- As2 Mn1 Nb1 [P-3m1, No. 164], -2% (0001) biaxial strain: MACE-MPA-0 (machine-learned potential) volume per atom 16.6 A^3/atom
- ordered BaZr0.5Ti0.5O3 [P4mm, No. 99], -1% strain applied along the [100] axis: DFT (LDA) volume per atom 13.3 A^3/atom
- I1 Mg1 Sc1 Se2 [I-4m2, No. 119]: PET-MAD-S 1.6+D3(BJ) (machine-learned potential) volume per atom 29.0 A^3/atom
- Co1 Ni3 Si8 [P4/mmm, No. 123]: GFN1-xTB (tight binding) volume per atom 14.5 A^3/atom
- ordered Sc0.625Al0.375N [R-3m, No. 166], -4.5% strain applied along the [1-100] axis: DFT-PBEsol volume per atom 9.8 A^3/atom
- Nb1 S1 Te1 [R3m, No. 160]: rVV10 volume per atom 24.1 A^3/atom
- W3MoSe12 [P4]: PBE+D3(BJ) volume per atom 27.7 A^3/atom
- face-centered cubic barium: DFT-PBE volume per atom 64.3 A^3/atom; vs measured: Ba (Im-3m): volume 62.50 Å³/atom (5 K, diffraction)
- Al1 In2 N3 [P3m1, No. 156], -1% (10-10) biaxial strain: SevenNet-0+D3(BJ) (machine-learned potential) volume per atom 13.7 A^3/atom
- Al1 La1 O6 Sc2 [Pmn21, No. 31]: DFT-PBEsol volume per atom 11.8 A^3/atom
- Al6 Co2 Rh1 Ru3 [Cm, No. 8]: TPSS volume per atom 12.7 A^3/atom
- ordered Sn0.25Ge0.75 [P-4m2, No. 115]: PBEsol+SOC volume per atom 25.9 A^3/atom